Q: What does rVV10 give for monoclinic Mo$_3$S$_4$SeTe [#8] (at 2 GPa)?
A: The mean atomic volume is 19.6 Å^3/atom.

Task: estimate the LDA result for PbBrI [R-3m] (+2% biaxial strain in the (0001) plane, other dimensions held).
Answer: calculated lowest direct bandgap 2.093 eV

Task: estimate the PET-OMat-S (machine-learned potential) result for orthorhombic In$_4$P$_3$As [#25].
Answer: formation energy -0.23 eV per atom

Task: estimate the MACE-MPA-0 (machine-learned potential) result for VB2 [R-3m].
Answer: formation energy -0.60 eV per atom
When VB2 (P6/mmm) is measured, the formation enthalpy is -203.76 kJ/mol (298 K).

Task: estimate the r²SCAN result for rhombohedral Pd$_2$In [#160].
Answer: formation energy -0.29 eV per atom
Measurements on Pd2In (Pnma) find a formation enthalpy of -181.2 kJ/mol (powder, 320 K, liquid-tin solution calorimetry).

Q: What does SevenNet-0 (machine-learned potential) give for Mn3Co [Pmmm]?
A: The formation energy is -0.06 eV per atom.

Q: What does HSE06 give for tetragonal Ca$_2$AlNbO$_6$ [#87] (on the lattice of Sr2AlNbO6) (remark: without LO-TO splitting)?
A: The highest-frequency Γ mode without LO–TO splitting is 819 cm⁻¹.

Task: estimate the PET-OMat-S+D3(BJ) (machine-learned potential) result for tetragonal CsK$_3$H$_4$ [#139] (remark: without LO-TO splitting).
Answer: highest-frequency Γ mode without LO–TO splitting 705 cm⁻¹

Q: What does r2SCAN+SOC give for ZrAl3-type Pd$_3$In [#139] (+2% uniaxial strain along [001])?
A: The mean atomic volume is 16.0 Å^3/atom.

Q: What does HSE06 give for tetragonal Be$_2$SeTe [#115]?
A: The calculated lowest direct bandgap is 2.650 eV.

Q: What does PBEsol give for LaInF6 [Fm-3m] (remark: doubtful)?
A: The reciprocal of the direction-averaged inverse hole effective mass is 1.493 m_e.

Task: estimate the PBEsol on HSE06 bands+SOC result for wurtzite CdS [#186] (+2% uniaxial strain along [0001]).
Answer: directionally averaged electron mobility at 300 K 389.1 cm2/V·s, μ$_e$ along the stress axis at 300 K 403.1 cm2/V·s, average electron mobility perpendicular to the stress at 300 K 382.1 cm2/V·s, directionally averaged hole mobility at 300 K 24.44 cm2/V·s, hole mobility along the stress direction at 300 K 18.46 cm2/V·s and 300 K mobility of holes averaged over directions perpendicular to the stress 27.43 cm2/V·s
When unstrained CdS (hexagonal, P63mc) is measured, the electron mobility is 350 cm²/(V s) (300 K) and the hole mobility is 50 cm²/(V s) (300 K, highest reported).

Task: estimate the HSE06 result for tetragonal Mo$_2$Ge [#129].
Answer: lowest optical phonon frequency at Γ (imaginary shown as negative) 103.8 cm⁻¹

Task: estimate the MACE-MPA-0 (machine-learned potential) result for tetragonal Y$_3$AuZn$_2$ [#123].
Answer: lowest optical phonon frequency at Γ (imaginary shown as negative) 55.58 cm⁻¹

Q: What does mBEEF give for hexagonal Sc$_2$CSe [#194]?
A: The mean atomic volume is 16.5 Å^3/atom.

Task: estimate the r²SCAN result for rhombohedral In$_5$N$_2$PAs$_2$ [#160].
Answer: D(E) averaged from about 0.2 eV below to about 0.2 eV above E$_F$ 0.077 states/eV per atom

Task: estimate the PBEsol result for monoclinic Cs$_6$B$_2$SO$_5$ [#6].
Answer: CBM effective mass 0.67 m_e

Q: What does r²SCAN give for KRb3Zn2Se4 [Cm, monoclinic]?
A: The mean atomic volume is 31.7 Å^3/atom.

Task: estimate the r2SCAN+D3(BJ) result for rhombohedral LuHBr [#166].
Answer: mean atomic volume 18.6 Å^3/atom

Task: estimate the WC result for orthorhombic MgB$_2$C$_2$ [#58].
Answer: calculated energy gap 1.29 eV

Task: estimate the PET-OMAD-S (machine-learned potential) result for tetragonal V$_3$WRu$_2$ [#123].
Answer: mean atomic volume 13.5 Å^3/atom

Task: estimate the r2SCAN+rVV10 result for VWS3Se [P3m1] (remark: doubtful: it includes the strain energy of another functional's geometry).
Answer: formation energy -0.97 eV per atom

Task: estimate the PBEsol result for orthorhombic Hf$_2$VCN$_2$ [#44] (on the lattice of Hf2TiCN2).
Answer: mean nearest-neighbor separation 2.171 Å and average nearest-neighbor distance at the 6-coordinate V site 2.211 Å

Q: What does r2SCAN+D3(BJ)+SOC give for AgNTi<sub>2</sub>Zr [P4/mmm, tetragonal] ([110] axis strained uniaxially by -1%)?
A: The mean atomic volume is 15.0 Å^3/atom.

Task: estimate the PBEsol result for cubic K$_2$NaIrF$_6$ [#225].
Answer: lowest optical phonon frequency at Γ (imaginary shown as negative) -64.21 cm⁻¹

Task: estimate the PBEsol result for monoclinic LiCu$_2$VSe$_3$S [#8].
Answer: transverse acoustic velocity v$_T$ in polycrystalline form 1.660 km/s and Debye characteristic temperature from elastic data 195.9 K

Q: What does HSE06 give for rhombohedral Ba$_2$CuZn [#160]?
A: The lowest optical phonon frequency at Γ (imaginary shown as negative) is 37.21 cm⁻¹.

Q: What does LDA give for kesterite-type Cu$_2$ZnGeSe$_4$ (remark: doubtful: it includes the strain energy of another functional's geometry)?
A: The formation energy is -0.34 eV per atom.

Task: estimate the HSE06 result for orthorhombic TiWCoCu [#47] (+2% uniaxial strain along [001], other dimensions held).
Answer: lowest optical phonon frequency at Γ (imaginary shown as negative) 120.0 cm⁻¹

Task: estimate the r²SCAN result for monoclinic AuAsTe$_4$ [#12] (remark: without LO-TO splitting).
Answer: highest-frequency Γ mode without LO–TO splitting 151 cm⁻¹

Task: estimate the r2SCAN+SOC result for tetragonal Ti$_2$InGa [#123].
Answer: D(E) averaged from about 0.2 eV below to about 0.2 eV above E$_F$ 0.677 states/eV per atom

Q: What does LDA give for Ca4YScTe6 [C2/m] (remark: doubtful: it includes the strain energy of another functional's geometry)?
A: The formation energy is -1.53 eV per atom.